{"formula": "CaCuGe2O6", "sg": "C2/c", "observed": "CaCuGe2O6 (P21/c): volume 11.74 Å³/atom (250 K, diffraction)", "xc": "r2SCAN+U", "average volume per atom [Å³/atom]": 13.2}